Calculated properties

* AuCl [I41/amd]: DFT (r2SCAN) E_f -0.3 eV/atom [experiment: formation enthalpy = -34.7 kJ/mol, or -0.18 eV/atom (298.15 K)]
* BiSbSe₂Te [C2/m]: MACE-MPA-0+D3(BJ) (machine-learned potential) compression modulus 35 GPa [experiment: BiSbSe2Te (alloy, R-3m): bulk modulus = 46.5 GPa (high-pressure X-ray diffraction)]
* HfO₂ (hafnium oxide) [P4₂/nmc], (100)-oriented surface, t_film = 9.0 Å: r²SCAN+rVV10 theoretical energy gap 3.6 eV [experiment: bulk HfO2 (phase not stated): band gap = 5.5 eV (bulk)]
* C49 hafnium disilicide [Cmcm]: PBE+rVV10L near-Fermi-level density of states (DOS, window half-width ≈ 0.4 eV) 0.247 states/eV per atom
* La₅Sn₃Cl [P6₃/mcm]: DFT (PBEsol) E_f -1.1 eV/atom
* AlB2-type vanadium diboride [P6/mmm], Vac_{V}[0] center, 24-atom simulation cell, B-rich chemical potentials: SCAN (remark: doubtful: it includes the strain energy of another functional's geometry) defect formation enthalpy ΔHf 0.3 eV
* Mg3PAs [Pmm2], neutral Mg vacancy (site 1 of 3), 30-atom cell: PBE+D3 (remark: doubtful: the moment doesn't fit the electron count, so bands are partly filled on this k-mesh) theoretical largest spacing between adjacent energy levels near the Fermi level 1.311 eV, theoretical E_LUMO − E_HOMO 0.000 eV
* SnO2 [P3121], (0001) surface, 10.4 Å film: DFT (r2SCAN) electron affinity χ 5.4 eV [experiment: SnO2 (P42/mnm): electron affinity = 4.8 eV]
* MoPt₂, film with its surfaces parallel to the (001) planes, thickness of about 12 Å, with substitution of the outermost Pt by Ag: SCAN near-Fermi-level density of states (DOS, window half-width ≈ 0.2 eV) 0.708 states/eV per atom
* TiRuO₄ [Cmmm], (100)-oriented surface, t_film = 6.5 Å: DFT (PBE) surface energy per unit area 0.7 J m-2
* Hf₂V₂TiN₅ [Immm]: PET-OMat-S (machine-learned potential) ΘD (elastic) 579.0 K
* FeB-type manganese monoboride [Pnma], (001)-oriented surface, t_film = 6.1 Å: DFT (r2SCAN) (remark: doubtful: it includes the strain energy of another functional's geometry) surface energy per unit area 3.5 J m-2
* rutile germanium dioxide, (100)-oriented surface, t_film = 13.3 Å: DFT (PBEsol) surface energy per unit area 1.1 J m-2
* Na₄AgCl₅ [C2/m], S_{Cl} center (site 3 of 3), 1-in-15 replacement: DFT (r2SCAN) cell spin magnetic moment 0.999 Bohr magnetons, largest atomic spin magnetic moment 0.229 Bohr magnetons
* In5P3As2 [Cm]: PBE+D3(BJ) E_f -0.2 eV/atom
* WMo3S4Se4 [Cm], neutral Se vacancy (site 2 of 4), 24-atom cell, from the pure elements: PBE+D3(BJ) defect formation enthalpy ΔHf 3.1 eV